V2O5 (space group C2/m, No. 12) | r²SCAN+U | calculated smallest direct band-gap energy Eg,dir: 2.82 eV [experiment: V2O5 (Pmmn): smallest direct gap 2.3 eV (powder, diffuse reflectance)]
ordered Cd0.8Zn0.2 (space group P-3m1, No. 164) | r²SCAN | atomic volume: 20.4 Å³/atom